Simulation summary

- cubic SnRb4O4 (P-43n): r²SCAN formation energy from the elements -1.6 eV per atom
- cubic GaNi3B (Pm-3m): r²SCAN crystallographic density Dx 7.89 g/cc, ΔE vs. competing phases 164 meV atom⁻¹, E_coh per atom 4.78 eV per atom, electronic density of states at the Fermi level N(EF) 0.48 per eV per atom
- cubic Zn3MgO4 (P-43m), temperature: 300, mass of: Mg, mass: 65.4: Boltzmann equation in r2SCAN, with Mg's mass set to 65.4 r2SCAN Boltzmann-transport lattice thermal conductivity κ_lat at 300 K, averaged over x, y and z, with the mass of one element artificially changed 47.69 W/(m·K), phonon thermal conductivity κph in the highest-κ direction at 300 K, from the Boltzmann equation with r2SCAN and a modified mass for one element 47.69 W/(m·K), κ_lat along the lowest-conductivity axis (T = 300 K, BTE, r²SCAN, mass of one atomic species changed) 47.69 W/(m·K), κL,max/κL,min at 300 K (r²SCAN, BTE, mass of one element modified) 1.00, isotopically pure average lattice thermal conductivity at 300 K (r2SCAN, BTE, one element's mass changed) 53.10 W/(m·K), mean relative phonon linewidth at 300 K (BTE, r2SCAN, one element's mass changed) 0.70 %
- rhombohedral InSc2CuS4 (R3m): r²SCAN crystallographic density Dx 4.02 g/cc, ΔE vs. competing phases 55 meV atom⁻¹, E_coh per atom 4.77 eV per atom
- tetragonal BeZnSi2N4 (I-4), temperature: 300, grain: 20: Boltzmann equation in r2SCAN orientation-averaged phonon thermal conductivity at 300 K from r²SCAN Boltzmann transport calculations 53.20 W/(m·K), κ_lat along the lowest-conductivity axis (T = 300 K, BTE, r²SCAN) 49.81 W/(m·K), anisotropy factor κ_lat(max)/κ_lat(min) at T = 300 K from the BTE with the r2SCAN meta-GGA 1.20, average phonon broadening relative to mode frequency at 300 K from the BTE with the r2SCAN functional 0.36 %, off-diagonal share of the lattice thermal conductivity at 300 K from r2SCAN Boltzmann transport 0.22 %, r²SCAN κl,avg at T = 300 K and grain size d = 20 nm 9.5 W/(m·K)
- rhombohedral Ir3FeO6 (R3): r2SCAN+U crystallographic density Dx 11.16 g/cc, ΔE vs. competing phases 281 meV atom⁻¹
- trigonal Zn2SrN2 (P-3m1): HSE calculated minimum direct band gap 1.65 eV, crystallographic density Dx 6.09 g/cc, ΔE vs. competing phases 14 meV atom⁻¹; vs expt.: band gap = 1.6 eV (powder)
- tetragonal CuBF5 (P4/n): r2SCAN+U+rVV10 shear modulus 27 GPa, Young's modulus of elasticity 70 GPa
- hexagonal Hf3C2Te (P63/mmc): r2SCAN+rVV10 net magnetic moment μ 0.0 μ_B/atom
- trigonal ZnMgAsI (P-3m1), temperature: 900, bands: hse06, carriers: holes, doping: 19: AMSET without the carriers' screening of phonons (r2SCAN's bands fitted to HSE06's, with spin-orbit coupling) AMSET thermopower at 900 K for 10¹⁹ cm⁻³ hole doping 409 uV/K, maximum p-type power factor at 900 K from AMSET 7.3 μW/(cm K²), p-type PF_max (AMSET, best axis, 900 K) 10.9 μW/(cm K²), best-to-worst-axis S²σ ratio at 900 K from AMSET, at the hole concentration that maximises the best-axis S²σ 124.9, dimensionless figure of merit at 900 K, optimized over hole concentration, for an assumed phonon thermal conductivity 0.44
- monoclinic NbHfO3N (P21): Meep, on r2SCAN with the gap of HSE06 flat-lens zone efficiency at λ = 532 nm 63 %
- orthorhombic AuKH3 (Cmmm): r2SCAN+rVV10 net magnetic moment μ 0.0 μ_B/atom
- monoclinic RbSbS2(22-1) surface (C2/c): r2SCAN+rVV10 surface energy γ 0.3 J m⁻²
- USi3 (Pm-3m), (110) surface: r²SCAN surface energy γ 1.5 J m⁻²
- cubic trifluorosulfonium tetrafluoroborate (P213): r2SCAN+rVV10 net magnetic moment μ 0.0 μ_B/atom
- tetragonal SnZnAg2Te4 (I-4), temperature: 300: Boltzmann equation in PET-MAD, on a structure that the potential relaxed and DFT didn't isotropic average of the lattice thermal conductivity κl at 300 K from MLP-based BTE calculations 1.88 W/(m·K), lattice thermal conductivity (LTC) along the highest-LTC direction, MLFF-based BTE, 300 K 1.91 W/(m·K), smallest principal value of the MLIP-based BTE lattice thermal conductivity tensor at 300 K 1.86 W/(m·K), highest-to-lowest directional ratio of lattice thermal conductivity κl at 300 K obtained by solving the BTE with a machine learning potential (MLP) 1.03, mean phonon thermal conductivity κph at 300 K for isotopically pure material (Boltzmann transport, machine-learned force field) 1.89 W/(m·K), phonon ⟨Γ/ω⟩ at 300 K (MLIP, BTE) 3.16 %
- orthorhombic silicon monotelluride (Cmc21): r2SCAN+rVV10 atomic volume 29 A^3/atom
- rhombohedral AlCdSbSe (R3m), temperature: 300: r2SCAN+rVV10 c-axis κ_lat at 300 K from first-principles Boltzmann transport (r²SCAN) 7.51 W/(m·K)
- CdAl4P4S (R3m), temperature: 300: r²SCAN c-axis κ_lat at 300 K from first-principles Boltzmann transport (r²SCAN) 7.03 W/(m·K)
- LiIr2SnGe2 (P63/mmc): r²SCAN formation energy from the elements -0.4 eV per atom
- tetragonal Al5CuW2 (P-4m2): r²SCAN crystallographic density Dx 8.16 g/cc, ΔE vs. competing phases 3 meV atom⁻¹, E_coh per atom 4.92 eV per atom, electronic density of states at the Fermi level N(EF) 0.08 per eV per atom
- orthorhombic bismuth nickelate (Pnma): r²SCAN shear modulus 66 GPa, Young's modulus of elasticity 172 GPa
- trigonal PtHgTe2Cl2 (P3121): HSE calculated energy band gap 0.9 eV
- Ni(ClO3)2 (P21/c): r2SCAN+U formation energy from the elements -0.3 eV per atom